Compound; Symmetry; Case; Functional; Remark; Result; measured
orpiment (diarsenic trisulfide); -; -; rev-vdW-DF2; -; atomic volume 22.7 Å3/atom; volume 23.14 Å³/atom (diffraction)
CaPbSeS; P4mm, No. 99; -; optB88-vdW; -; hole effective mass (harmonic mean over directions) 0.123 m_e; -
CuHg2InS4; Cm, No. 8; -; HSE06 hybrid DFT; doubtful: it includes the strain energy of another functional's geometry; ΔE_f -0.39 eV atom⁻¹; -
Y2BiTe; P4/mmm, No. 123; -; WC; -; density of electronic states g(E) within roughly 0.4 eV on either side of the Fermi level 0.411 states/eV per atom; -
VRe7; P4/mmm, No. 123; in the unit cell of VW7; HSE12; -; density of electronic states g(E) within roughly 0.2 eV on either side of the Fermi level 0.561 states/eV per atom; -
BiTe2Br4; P-1, No. 2; -; PET-OMat-S+D3(BJ) (machine-learned potential); -; ΔE_f -0.68 eV atom⁻¹; -
C6H8B2O4; P-1, No. 2; -; GW (G0W0@r²SCAN); -; theoretical min. direct gap 5.918 eV; -
V2Si; I4/mcm; on the lattice of Ta2Si; AM05; -; density of electronic states g(E) within roughly 0.2 eV on either side of the Fermi level 1.208 states/eV per atom; -